Formula & Symmetry & System & experiment & Method & Remark & Result \\
\hline
Sc2Cu2Sn & Cmmm & (110) surface, 3.9 Å film & - & HISS & - & electron work function 3.40 eV \\
Sc3C2 & #167 & Ti(Sc), 1-in-18 replacement & - & r2SCAN+SOC & doubtful: it includes the strain energy of another functional's geometry & energy of substitution -0.02 eV \\
Mg6YTi & #123 & Y(Mg)^0 (site 2 of 2), 32-atom supercell & - & r2SCAN & - & mean radial displacement of the defect's first coordination shell (positive outward) 0.059 Å; maximum host-atom displacement 0.129 Å \\
SiBiTe3 & - & Ge substituting for Bi in a sheet, 1 in 6 & - & r2SCAN+rVV10 & doubtful: it includes the strain energy of another functional's geometry & energy of substitution 1.03 eV \\
TaMnRuGa & F-43m & - & - & r2SCAN-L & doubtful: it includes the strain energy of another functional's geometry & formation energy per atom -0.34 eV/atom \\
SrTiN2 & #129 & - & band gap 1.63 eV (polycrystal, optical absorption edge) & r2SCAN+SOC & - & calculated smallest direct gap 1.163 eV \\
AuSnBi2 & Pmmn & (100) surface, 7.8 Å film & - & PBEsol & - & surface energy 0.52 J/m^2 \\
Mg7Pd2Ag & P3m1 & (11-20) surface, 9.2 Å film & - & vdW-DF-C09 & - & electron work function 3.07 eV \\
LiAgSb2O4 & Pm & - & - & SevenNet-l3i5 (machine-learned potential) & doubtful: it relaxed to a cell whose proportions differ from the given one's by over 8% & cell volume per atom 17.4 Å3/atom \\
KNaLaNbO5 & #129 & - & - & HSE06 & - & calculated smallest direct gap 5.147 eV \\
La2NiPtO6 & #12 & Al(Ni), 1-in-4 replacement & - & r2SCAN & not the ground state & lattice constant a 9.691 Å; length of lattice vector b 5.504 Å; c-axis lattice parameter 5.651 Å; mean distance between the dopant and its 6 nearest neighbours 1.932 Å; volumetric strain based on volume per atom -0.607 % \\
In2GeS & I-42d & (110) surface, 4.2 Å film & - & sX-LDA & doubtful: it includes the strain energy of another functional's geometry & surface energy 0.44 J/m^2 \\
MgCdZn2Se4 & #121 & S(Se), 1-in-16 replacement & - & LDA & - & calculated largest Eg near the Fermi energy 1.156 eV; calculated E_LUMO − E_HOMO 1.156 eV \\
RuPdGa2 & #225 & Au(Ru), 1-in-8 replacement & - & HSE06 & - & electronic DOS in a window of about ±0.4 eV centered on the Fermi energy 0.360 states/eV per atom \\
Ca3Pt3NiPd2Ge6 & F222 & - & - & HSE12 & - & electronic DOS in a window of about ±0.4 eV centered on the Fermi energy 0.371 states/eV per atom \\
PdIn2 & Fm-3m & (111) surface, 18.3 Å film & - & LDA & doubtful & electronic DOS in a window of about ±0.2 eV centered on the Fermi energy 0.410 states/eV per atom \\
Ta2Pd(110) surface & #69 & thickness t = 13.8 Å & - & HSE06 & - & electron work function 4.24 eV \\
RbHgSbSe3(001) surface & #14 & thickness t = 8.4 Å & - & PET-OMAD-S (machine-learned potential) & - & surface energy 0.21 J/m^2 \\
In3BN4 & #215 & H(i)^0, 64-atom cell, chemical potentials of the pure elements & - & r2SCAN & - & E_f -0.54 eV \\
Zr2TiGa2(100) surface & #127 & thickness t = 7.0 Å & - & r2SCAN+D3(BJ)-ATM & - & calculated bandgap energy 0.00 eV \\
Ge3Si & #160 & Al(Ge) (site 1 of 6), 1-in-24 replacement & - & LDA & doubtful: it includes the strain energy of another functional's geometry & energy of substitution 0.36 eV \\
GeO2(001) surface & #12 & thickness t = 15.1 Å & - & HISS & - & ionization energy 10.43 eV \\
ZrNb2Te6 & #12 & free-standing 2D crystal, 1 monolayer & - & HSE06+D3(BJ) & - & electron work function 4.83 eV \\
MgZnS2 & #115 & V(Zn)^0, 32-atom supercell at +1.5% equibiaxial strain parallel to (001), pure elements as reservoirs & - & HSE06 & doubtful: it includes the strain energy of another functional's geometry & E_f 5.61 eV \\
Cs3Al2GaBi3H3 & #146 & - & - & GW (G₀W₀@HSE06) & - & calculated bandgap energy 1.09 eV \\
NaCaCoH6 & #216 & - & - & PBEsol & - & electron effective mass 0.66 m0 \\
NpB12(001) surface & #225 & thickness t = 11.1 Å & - & PBEsol+SOC & doubtful & net magnetization 0.15 Bohr magnetons per atom \\
NiHfAs2 & - & (001)-cut slab, thickness: approx. 13 Å, indexing: ordered cell, substitution: P for outermost As & - & SCAN+rVV10 & - & electronic DOS in a window of about ±0.2 eV centered on the Fermi energy 0.437 states/eV per atom \\
Sc3Hf2N4 & C2/m & (001) surface, 20.2 Å film & - & HSE06 & doubtful: it includes the strain energy of another functional's geometry & surface energy 2.12 J/m^2 \\
Ti4Ir7Ge6 & #229 & Ge(Ir)^0 (6-fold site), 34-atom supercell & - & r2SCAN+D3(BJ) & - & electronic DOS in a window of about ±0.4 eV centered on the Fermi energy 0.656 states/eV per atom \\
GdBi & Fm-3m & - & - & r2SCAN & doubtful & spin polarization ratio near the Fermi energy 46.00 % \\
Ga3AlPSb3(11-20) surface & #156 & thickness t = 6.3 Å & - & r2SCAN & - & ionization energy 5.23 eV \\